{"compound": "cubic Sr2Si", "space_group": "Fm-3m", "method": "PBEsol", "average lattice thermal conductivity at 300 K [W/(m K)]": 5.576, "Tr(κL)/3 at 300 K with zero isotopic mass variance [W/(m K)]": 5.611}
{"compound": "zinc-blende SiGe", "method": "r²SCAN", "average lattice thermal conductivity at 300 K [W/(m K)]": 134.0, "Tr(κL)/3 at 300 K with zero isotopic mass variance [W/(m K)]": 201.0}
{"compound": "ZnLiPO4", "space_group": "#82", "method": "r²SCAN", "average lattice thermal conductivity at 300 K [W/(m K)]": 10.67, "κ_lat ⊥ c at 300 K [W/(m K)]": 9.640, "κL along the c axis at 300 K [W/(m K)]": 12.72, "Tr(κL)/3 at 300 K with zero isotopic mass variance [W/(m K)]": 10.92}
{"compound": "Al2GaInP4", "space_group": "#115", "method": "PET-MAD-S 1.6 (machine-learned potential)", "average lattice thermal conductivity at 300 K [W/(m K)]": 28.58, "κ_lat ⊥ c at 300 K [W/(m K)]": 33.46, "κL along the c axis at 300 K [W/(m K)]": 18.83, "Tr(κL)/3 at 300 K with zero isotopic mass variance [W/(m K)]": 28.94}
{"compound": "Ba2TiSnO6", "space_group": "Fm-3m", "system": "at 3 GPa", "method": "PET-OMat-S (machine-learned potential)", "average lattice thermal conductivity at 300 K [W/(m K)]": 6.633, "Tr(κL)/3 at 300 K with zero isotopic mass variance [W/(m K)]": 6.691}
{"compound": "half-Heusler NiLuSb", "space_group": "#216", "method": "PET-OMat-S (machine-learned potential)", "average lattice thermal conductivity at 300 K [W/(m K)]": 10.89, "Tr(κL)/3 at 300 K with zero isotopic mass variance [W/(m K)]": 11.09, "expt.": "thermal conductivity 5.9 W/(m K) (polycrystal, 300 K, less the electrons' part, laser flash)"}
{"compound": "SnCa6O8", "space_group": "#225", "system": "at 1.5 GPa", "method": "PET-OMat-S+D3(BJ) (machine-learned potential)", "average lattice thermal conductivity at 300 K [W/(m K)]": 9.247, "Tr(κL)/3 at 300 K with zero isotopic mass variance [W/(m K)]": 9.392}
{"compound": "Al5P4As", "space_group": "I-4", "system": "at 0.5 GPa", "method": "PET-OMat-S (machine-learned potential)", "average lattice thermal conductivity at 300 K [W/(m K)]": 39.67, "κ_lat ⊥ c at 300 K [W/(m K)]": 40.07, "κL along the c axis at 300 K [W/(m K)]": 38.88, "Tr(κL)/3 at 300 K with zero isotopic mass variance [W/(m K)]": 39.67}
{"compound": "TiSiC2", "space_group": "#186", "system": "at 5 GPa", "method": "PET-OMAD-S+D3(BJ) (machine-learned potential)", "average lattice thermal conductivity at 300 K [W/(m K)]": 50.46, "κ_lat ⊥ c at 300 K [W/(m K)]": 64.75, "κL along the c axis at 300 K [W/(m K)]": 21.87, "Tr(κL)/3 at 300 K with zero isotopic mass variance [W/(m K)]": 52.82}
{"compound": "ZnCdTe2", "space_group": "P-4m2", "method": "PBEsol", "average lattice thermal conductivity at 300 K [W/(m K)]": 6.172, "κ_lat ⊥ c at 300 K [W/(m K)]": 6.412, "Tr(κL)/3 at 300 K with zero isotopic mass variance [W/(m K)]": 6.319, "expt.": "Cd0.5Zn0.5Te (alloy, F-43m): thermal conductivity 2.473 W/(m K) (295 K, photopyroelectric diffusivity and effusivity)"}
{"compound": "ZnRbP", "space_group": "#187", "method": "r²SCAN", "average lattice thermal conductivity at 300 K [W/(m K)]": 4.899, "κ_lat ⊥ c at 300 K [W/(m K)]": 6.335, "κL along the c axis at 300 K [W/(m K)]": 2.026, "Tr(κL)/3 at 300 K with zero isotopic mass variance [W/(m K)]": 5.126}
{"compound": "CuAu-ordered AlGaAs2", "space_group": "#115", "system": "at 3 GPa", "method": "PET-OMat-S (machine-learned potential)", "average lattice thermal conductivity at 300 K [W/(m K)]": 36.91, "κ_lat ⊥ c at 300 K [W/(m K)]": 37.63, "κL along the c axis at 300 K [W/(m K)]": 35.48, "Tr(κL)/3 at 300 K with zero isotopic mass variance [W/(m K)]": 37.42, "expt.": "Al0.5Ga0.5As (alloy, F-43m) at ambient pressure: thermal conductivity 11 W/(m K) (alloy)"}
{"compound": "LaAgO2", "space_group": "P63/mmc", "method": "r²SCAN", "remark": "doubtful: two programs disagree under PBEsol", "average lattice thermal conductivity at 300 K [W/(m K)]": 10.08, "κ_lat ⊥ c at 300 K [W/(m K)]": 9.216, "κL along the c axis at 300 K [W/(m K)]": 11.79, "Tr(κL)/3 at 300 K with zero isotopic mass variance [W/(m K)]": 10.16}
{"compound": "HfSiO4", "space_group": "I41/amd", "method": "PET-OMat-S (machine-learned potential)", "average lattice thermal conductivity at 300 K [W/(m K)]": 17.33, "κ_lat ⊥ c at 300 K [W/(m K)]": 16.08, "κL along the c axis at 300 K [W/(m K)]": 19.85, "Tr(κL)/3 at 300 K with zero isotopic mass variance [W/(m K)]": 17.45, "expt.": "thermal conductivity 11 W/(m K) (polycrystal, 295 K)"}
{"compound": "Al5BN6", "space_group": "#157", "system": "+3% uniaxial strain along [0001]", "method": "PET-OMat-S+D3(BJ) (machine-learned potential)", "average lattice thermal conductivity at 300 K [W/(m K)]": 105.6, "κ_lat ⊥ c at 300 K [W/(m K)]": 105.3, "κL along the c axis at 300 K [W/(m K)]": 106.2, "Tr(κL)/3 at 300 K with zero isotopic mass variance [W/(m K)]": 106.2}
{"compound": "zinc-blende ZnS", "space_group": "#216", "method": "PET-MAD-S 1.6 (machine-learned potential)", "average lattice thermal conductivity at 300 K [W/(m K)]": 43.66, "Tr(κL)/3 at 300 K with zero isotopic mass variance [W/(m K)]": 50.28, "expt.": "thermal conductivity 0.27 W/(cm K) (cubic, 300 K)"}